First-principles data

When CaMn₂O₄ (space group Pbcm, orthorhombic) is calculated with optB86b-vdW, the calculated direct gap E_g^dir is 1.43 eV.
When Sr₂Bi₂O₅ (space group Pnma, orthorhombic) is calculated with BLYP, the calculated direct gap E_g^dir is 2.37 eV.
When orthorhombic silver metaniobate (space group Pbcm, orthorhombic) (r2SCAN-optimized structure) is calculated with HSE06 hybrid DFT, the calculated direct gap E_g^dir is 3.21 eV. When it is measured, the band gap is 2.8 eV (polycrystal, UV-vis absorption).
We ran HSE06 with spin-orbit coupling on Ba₄Ge₃S₉Cl₂ (space group P6₃, hexagonal) (at the r2SCAN+rVV10 geometry) and found that its calculated direct gap E_g^dir is 3.80 eV. When it is measured, the band gap is 2.91 eV (hexagonal).
We ran RPBE on BiTeI (bismuth tellurium iodide) (space group P3m1, trigonal) (remark: it relaxed far from the starting structure) and found that its calculated direct gap E_g^dir is 1.75 eV. In the lab, BiTeI (P-3m1) shows a band gap of 0.38 eV.
We ran G₀W₀@PBE on hexagonal terbium indate (space group P6₃cm, hexagonal) (r2SCAN-optimized structure) (remark: 4f levels left out) and found that its calculated direct gap E_g^dir is 3.96 eV.
We ran DFT (PBE) on Ga4SnSe7 (space group Pc) and found that its calculated direct gap E_g^dir is 1.59 eV. When Ga4SnSe7 (Pc) is measured, the band gap is 2.55 eV (monoclinic, single crystal).
When CsTa₃O₆(SeO₃)₂ (space group P3̄m1, trigonal) is calculated with PBE+D3, the calculated direct gap E_g^dir is 2.66 eV.